DFT results

Formula & Space group & System & Theory & Remark & Result & expt. \\
\hline
BaSrHfZrO6 & F-43m & - & DFT-PBE & - & enthalpy of formation -3.28 eV/atom & - \\
HgMnSSe & P3m1 & on the lattice of HgZnSSe & WC & - & largest on-site spin moment 4.448 μB & - \\
Ca2TiSnO6 & P4/mmm & - & rigid-ion Morse (force field) & - & bulk modulus K 167 GPa & - \\
Cd3Mg3SeTe5 & Cm & - & DFT-PBEsol & - & V/N 32.5 Å3/atom & - \\
Mo2N & R-3m & -0.75% biaxial strain in the (0001) plane & DFT-PBE & - & V/N 12.0 Å3/atom & unstrained Mo2N (I41/amd): volume 11.76 Å³/atom (diffraction) \\
Ca5Mn4O12 & P-62m & - & PBE+U & - & enthalpy of formation -2.59 eV/atom & - \\
CoNi2GeAl2 & P4mm & ε_[110] = -1.2%, uniaxial & DFT-PBE & - & near-Fermi-level density of states (DOS, window half-width ≈ 0.2 eV) 0.466 states/eV per atom; spin polarization ratio near the Fermi energy -1.98 %; largest on-site spin moment 0.613 μB; strain energy 0.878 meV/atom; longitudinal stress in uniaxial tension (+) or compression (−) -1.987 GPa & - \\
Ga2BC2 & I4/mmm & - & DFT-PBE & doubtful & average nearest-neighbor distance ⟨dNN⟩ 1.700 angstrom; lattice constant c 10.23 angstrom & - \\
Ga7AlP6Sb2 & Pm & - & PBE+D3(BJ) & doubtful: it includes the strain energy of another functional's geometry & enthalpy of formation -0.27 eV/atom & - \\
ZrS3 & P21/m & - & rVV10 & without LO-TO splitting & top zone-centre optical mode 499 cm⁻¹ & highest zone-centre phonon 527 cm⁻¹ (298 K, Ag mode, Raman) \\
L12 Ni3Si & - & +2% biaxial (001) strain at constant perpendicular cell length & DFT-PBEsol & doubtful & near-Fermi-level density of states (DOS, window half-width ≈ 0.2 eV) 0.470 states/eV per atom & - \\
Sr3HfTiO7 & I4mm & +2.4% biaxial strain parallel to (001) & DFT (r2SCAN) & - & length of lattice vector a 4.115 angstrom; lattice constant c 20.30 angstrom; density ρ 5.811 g/cm3; average nearest-neighbor distance ⟨dNN⟩ 2.143 angstrom; distance from strontium to the closest atom in its first coordination shell 2.422 angstrom; maximum first-shell bond length around strontium 2.921 angstrom & - \\
zinc-blende CuCl & F-43m & - & PBE+D3(BJ) & - & theoretical band gap Eg 0.60 eV & band gap 3.4 eV (4 K) \\
tetragonal Be12Ti & - & - & DFT-PBEsol & - & near-Fermi-level density of states (DOS, window half-width ≈ 0.4 eV) 0.219 states/eV per atom & - \\
fcc Ag & - & - & PET-MAD-S 1.6 (machine-learned potential) & - & bulk modulus K 84 GPa & bulk modulus 102 GPa \\
FeI2 & - & isolated sheet & HSE03 & - & magnetic moment 1.33 Bohr magnetons per atom & - \\